Simulation summary

When tetragonal MgRuGa (I4mm) is calculated with HSE06, the electronic density of states near the Fermi level (within about 0.2 eV) is 0.281 states/eV per atom, the Fermi velocity averaged over the Fermi surface is 6.755 10⁵ m/s, the polycrystalline shear modulus in the Voigt-Reuss-Hill approximation is 66.13 GPa, the Hill Young's modulus EH is 159.4 GPa, the elastic stiffness coefficient c11 is 215.3 GPa and the elastic stiffness coefficient c12 is 86.65 GPa.
We ran HISS on Sr2Ru4Si2AsP (Amm2) and found that its electronic density of states near the Fermi level (within about 0.4 eV) is 0.310 states/eV per atom and its ΔE_mix vs. I4mm SrRu2SiP and I4mm SrRu2SiAs is -2.185 meV per atom.
We ran optB88-vdW on monoclinic Li2Al (C2/m) and found that its electronic density of states near the Fermi level (within about 0.2 eV) is 0.302 states/eV per atom.
We ran PBEsol on tetragonal CoIrAg (I4mm) (same cell size and shape as CoNiAg) and found that its lowest q = 0 optical phonon frequency ν_opt (minus sign if imaginary) is 133.3 cm⁻¹.
We ran PET-OMat-S (machine-learned potential) on rhombohedral K2MgGeCl6 (R-3) and found that its heat of formation is -1.7 eV/atom.
We ran r2SCAN on trigonal ScY3Ga2N6 (P3m1) (same cell size and shape as ScIn3Ga2N6) and found that its lowest q = 0 optical phonon frequency ν_opt (minus sign if imaginary) is 26.96 cm⁻¹.
We ran HSE06 on Ca6PtAg (Amm2) and found that its incompressibility is 24 GPa.
When RbAgTe (P-6m2) is calculated with r2SCAN, the heat of formation is -0.8 eV/atom.
We ran PBEsol on rhombohedral CsBrF6 (R-3m) (remark: without LO-TO splitting) and found that its maximum zone-center phonon frequency (no LO-TO splitting) is 553 cm⁻¹. Experiment gives CsBrF6 (R-3) a highest zone-centre phonon of 562 cm⁻¹ (powder, Raman).
When Ti4ZnAlN2 (P-6m2) is calculated with PET-OMat-S (machine-learned potential), the incompressibility is 133 GPa.
We ran r2SCAN on NbIrCo2 (P4/mmm) (-1.6% biaxial strain in the (110) plane) (remark: without LO-TO splitting) and found that its maximum zone-center phonon frequency (no LO-TO splitting) is 254 cm⁻¹.
We ran LAK on rhombohedral Pb4SnSe5 (R-3m) and found that its theoretical bandgap is 0.7 eV.
When cubic Ba2TiFeO6 (Fm-3m) is calculated with PBEsol, the electronic density of states near the Fermi level (within about 0.2 eV) is 0.359 states/eV per atom, the spin polarisation in the vicinity of the Fermi level is -90.49 % and the largest on-site spin moment is 1.601 Bohr magnetons.
When orthorhombic YAgSe2 (P2_12_12_1) is calculated with PBEsol, the heat of formation is -1.2 eV/atom.
We ran r2SCAN+D3(BJ) on Mo3S3Se2Te (P3m1) (+1.6% uniaxial strain along [1-100]) (remark: without LO-TO splitting) and found that its maximum zone-center phonon frequency (no LO-TO splitting) is 450 cm⁻¹.
When trigonal YPd2ZnGa2 (P-3m1) is calculated with PET-OMat-S (machine-learned potential), the heat of formation is -0.7 eV/atom.